{"compound": "CSi", "space_group": "Pmma", "system": "4 GPa", "method": "r2SCAN", "mean density of states in a window of roughly ±0.2 eV centred on E_F [states/eV per atom]": 0.182, "Fermi velocity averaged over the Fermi surface [10⁵ m/s]": 8.776}
{"compound": "PtNi2", "space_group": "C2/m", "method": "PBEsol", "mean density of states in a window of roughly ±0.2 eV centred on E_F [states/eV per atom]": 1.608, "electron spin polarization in an energy window around E_F [%]": -73.83, "maximum site-projected spin moment [μB]": 0.795}
{"compound": "AlCu", "space_group": "Pm-3m", "method": "PBEsol", "mean density of states in a window of roughly ±0.2 eV centred on E_F [states/eV per atom]": 0.342, "Fermi velocity averaged over the Fermi surface [10⁵ m/s]": 9.045}
{"compound": "Te2Ti", "system": "2D form", "method": "PBE", "mean density of states in a window of roughly ±0.2 eV centred on E_F [states/eV per atom]": 0.476, "in-plane ⟨Y_2D⟩ [N/m]": 41.04}
{"compound": "Co3MoRu2", "space_group": "P3m1", "method": "PW91", "mean density of states in a window of roughly ±0.2 eV centred on E_F [states/eV per atom]": 1.162, "electron spin polarization in an energy window around E_F [%]": -3.60, "maximum site-projected spin moment [μB]": 1.238}
{"compound": "Te8WZr", "space_group": "P422", "system": "+1.2% isotropic strain within the (001) plane", "method": "PBEsol", "remark": "doubtful", "mean density of states in a window of roughly ±0.2 eV centred on E_F [states/eV per atom]": 0.295}
{"compound": "ordered W0.5Mo0.5", "space_group": "Cmmm", "system": "-0.75% isotropic strain within the (010) plane", "method": "PW91", "mean density of states in a window of roughly ±0.2 eV centred on E_F [states/eV per atom]": 0.544, "Fermi velocity averaged over the Fermi surface [10⁵ m/s]": 7.507, "mean biaxial stress (tension positive) [GPa]": -3.630}
{"compound": "AgAuCu2", "space_group": "Pmm2", "system": "+0.5% isotropic strain within the (001) plane", "method": "PBEsol", "remark": "doubtful", "mean density of states in a window of roughly ±0.2 eV centred on E_F [states/eV per atom]": 0.287}
{"compound": "rock-salt NTi", "method": "PBEsol", "mean density of states in a window of roughly ±0.2 eV centred on E_F [states/eV per atom]": 0.401, "Fermi velocity averaged over the Fermi surface [10⁵ m/s]": 7.365, "direction-averaged ω_p [eV]": 7.916, "directionally averaged resistivity–mean free path product [10⁻¹⁶ Ω m²]": 5.962, "experiment": "plasma energy 7 eV"}
{"compound": "gamma′-AlNi3", "space_group": "Pm-3m", "system": "8 GPa", "method": "PBE", "mean density of states in a window of roughly ±0.2 eV centred on E_F [states/eV per atom]": 0.874, "Fermi velocity averaged over the Fermi surface [10⁵ m/s]": 2.423, "electron spin polarization in an energy window around E_F [%]": -33.94, "maximum site-projected spin moment [μB]": 0.232, "experiment": "AlNi3 (cubic Cu3Au type (L1_2), Pm-3m) at ambient pressure: ordered moment 0.075 μB (for Ni, magnetisation)"}
{"compound": "AgIn", "space_group": "P4/mmm", "system": "+0.5% isotropic strain within the (100) plane", "method": "PBE", "mean density of states in a window of roughly ±0.2 eV centred on E_F [states/eV per atom]": 0.330, "Fermi velocity averaged over the Fermi surface [10⁵ m/s]": 11.87, "total energy per atom referenced to zero strain [meV atom⁻¹]": 0.041, "mean biaxial stress (tension positive) [GPa]": 0.018}
{"compound": "AgCuZr4", "space_group": "C2/m", "system": "+1.5% isotropic strain within the (010) plane", "method": "PBEsol", "mean density of states in a window of roughly ±0.2 eV centred on E_F [states/eV per atom]": 0.689, "total energy per atom referenced to zero strain [meV atom⁻¹]": 4.716, "mean biaxial stress (tension positive) [GPa]": 2.623}
{"compound": "FeO6RuSc2", "space_group": "R3", "method": "revTPSS", "mean density of states in a window of roughly ±0.2 eV centred on E_F [states/eV per atom]": 0.446, "electron spin polarization in an energy window around E_F [%]": 73.87, "maximum site-projected spin moment [μB]": 3.733}
{"compound": "Au3Co3Sn2", "space_group": "R-3m", "method": "r2SCAN+rVV10", "mean density of states in a window of roughly ±0.2 eV centred on E_F [states/eV per atom]": 0.520, "electron spin polarization in an energy window around E_F [%]": -48.02, "maximum site-projected spin moment [μB]": 1.965}
{"compound": "Ag4CdLa2Tl", "space_group": "P4/mmm", "method": "r2SCAN", "mean density of states in a window of roughly ±0.2 eV centred on E_F [states/eV per atom]": 0.656}
{"compound": "Co2OSSb2", "space_group": "Pm", "system": "+0.75% isotropic strain within the (010) plane", "method": "PBEsol", "remark": "doubtful", "mean density of states in a window of roughly ±0.2 eV centred on E_F [states/eV per atom]": 0.256}